* BNb$_{2}$ (space group P$\bar{3}$m1, trigonal): BLYP volume 15.3 Å³ per atom
* NiAs-type PtSn (space group P63/mmc), at 2 GPa: PBEsol volume 19.8 Å³ per atom [measured: PtSn (P63/mmc) at ambient pressure: volume = 19.91 Å³/atom (diffraction)]
* bcc W: GFN1-xTB (tight binding) volume 17.1 Å³ per atom [measured: volume = 15.85 Å³/atom (298 K, diffraction)]
* fluorite-type PtGa2 (space group Fm-3m), +2% biaxial strain in the (110) plane: PET-OMAD-S (machine-learned potential) volume 17.5 Å³ per atom [measured: unstrained PtGa2 (Fm-3m): volume = 17.21 Å³/atom (diffraction)]
* ordered ZnS$_{0.5}$Te$_{0.5}$ (space group P$\bar{4}$m2, tetragonal), +3.6% equibiaxial strain in (001): PET-OMat-S (machine-learned potential) volume 25.4 Å³ per atom
* zinc-blende AgBr: MACE-MPA-0 (machine-learned potential) volume 31.7 Å³ per atom [measured: AgBr (Fm-3m): volume = 24.07 Å³/atom (diffraction)]
* ZrGeO4 (space group I41/a): rigid-ion Morse (force field) volume 10.5 Å³ per atom [measured: volume = 10.41 Å³/atom (diffraction)]
* rock-salt LiCl (space group Fm-3m): PBE volume 17.1 Å³ per atom [measured: volume = 17.00 Å³/atom (diffraction)]
* NbRuSi$_{2}$ (space group I$\bar{4}$m2, tetragonal): PET-OMat-S (machine-learned potential) volume 14.5 Å³ per atom
* LaLiSi$_{3}$ (space group I4mm, tetragonal): PET-MAD-S 1.6 (machine-learned potential) volume 18.3 Å³ per atom
* zinc-blende BP (space group F-43m): r2SCAN volume 11.7 Å³ per atom [measured: volume = 11.77 Å³/atom (diffraction)]
* β-cristobalite O$_{2}$Si (space group I$\bar{4}$2d, tetragonal), +1% equibiaxial strain in (001): LDA volume 13.2 Å³ per atom [measured: unstrained O2Si (P3121): volume = 12.58 Å³/atom (diffraction)]
* CaPt5 (space group P6/mmm): WC volume 18.0 Å³ per atom
* B2 MgLa (space group Pm-3m): PET-MAD-S 1.6 (machine-learned potential) volume 31.6 Å³ per atom [measured: volume = 31.29 Å³/atom (diffraction)]
* wurtzite AlN, at 1.5 GPa: PBE volume 10.6 Å³ per atom [measured: AlN (P63mc) at ambient pressure: volume = 10.43 Å³/atom (diffraction)]
* hawleyite (CdS), +2% equibiaxial strain in (111): LDA volume 24.9 Å³ per atom [measured: unstrained CdS (F-43m): volume = 24.81 Å³/atom (diffraction)]